Simulation summary

1. HfSSe, 2D sheet: DFT-r2SCAN calculated smallest direct gap 0.985 eV
2. Sn3Sr2BaO9 in P4/mmm, #123, (001) biaxial strain, ε = +3%: DFT-r2SCAN calculated smallest direct gap 2.088 eV
3. ordered Al0.5Ga0.5BN2 in Amm2, #38, -1% axial strain in the [001] direction: DFT-r2SCAN calculated smallest direct gap 3.658 eV
4. ZnCdMg4O6 in P2/m, #10, at p = 4 GPa: HSE06@PBE calculated smallest direct gap 4.376 eV
5. H2ZnO2, sheet, +0.5% biaxial strain in its plane: DFT-PBE calculated smallest direct gap 2.276 eV
6. ordered Mg0.25Cd0.25Zn0.5S in Pm, #6: DFT-PBEsol calculated smallest direct gap 1.944 eV
7. HfSnSSe3 in P3m1, +3% biaxial strain in the (0001) plane: HSE06@PBE calculated smallest direct gap 1.813 eV
8. MoS2, 2D sheet, uniaxially strained by -1% along a shortest lattice vector: DFT-r2SCAN calculated smallest direct gap 1.832 eV
9. Bi2LuO4Cl in P4/mmm, #123: HSE06@PBE calculated smallest direct gap 2.877 eV
10. HfSiC2 in P3m1, #156, (0001) biaxial strain, ε_∥ = +3%, ε_⊥ = 0: DFT-PBE calculated smallest direct gap 0.994 eV
11. In2TeSe in R3m: PBE0@PBE calculated smallest direct gap 1.042 eV
12. ordered Ga0.5Al0.5N in P3m1, #156, (0001) biaxial strain, ε_∥ = +2%, ε_⊥ = 0: HSE06@PBE calculated smallest direct gap 3.885 eV
13. alpha-AlF3 in R-3c, #167, (0001) biaxial strain, ε = +3%: HSE06@PBE calculated smallest direct gap 9.902 eV; vs observed: unstrained AlF3 (R-3c): band gap 11.0 eV (approximate value)
14. AlGa5As6 in P31m: DFT-PBEsol calculated smallest direct gap 0.580 eV
15. TiGeO4 in Pmmm, #47, +2% axial strain in the [100] direction: PW91 calculated smallest direct gap 1.190 eV
16. PbZrO3 in P4mm, on the lattice of PbTiO3: GLLB-SC calculated smallest direct gap 4.444 eV
17. SnZrS4 in P3m1, #156: GW (G0W0 from PBE) calculated smallest direct gap 2.541 eV
18. B1 RbBr, at p = 0.5 GPa: GW (G0W0 from PBE) calculated smallest direct gap 6.745 eV; vs observed: RbBr (rocksalt, Fm-3m) at ambient pressure: band gap 7.4 eV
19. NaBiPb2O6 in P4mm: DFT-PBEsol calculated smallest direct gap 0.724 eV
20. Al5GaAs6 in Pmm2, #25: GW (G0W0 from PBE) calculated smallest direct gap 1.926 eV
21. Zn6S5Se in P3m1, #156: HSE06@PBE calculated smallest direct gap 2.733 eV
22. cubic HfPbO3 in Pm-3m, #221: DFT (LDA) calculated smallest direct gap 2.394 eV; vs observed: HfPbO3 (perovskite, Pbam): band gap 3.4 eV (optical measurement)
23. antifluorite Li2Te: GW (G0W0 from PBEsol) calculated smallest direct gap 4.444 eV
24. quartz (SiO2) in P3_221, #154, (10-10) biaxial strain, ε = +1.2%: vdW-DF-cx calculated smallest direct gap 5.896 eV; vs observed: unstrained SiO2 (P42/mnm): optical gap 8.75 eV (single crystal, 290 K, optical absorption threshold)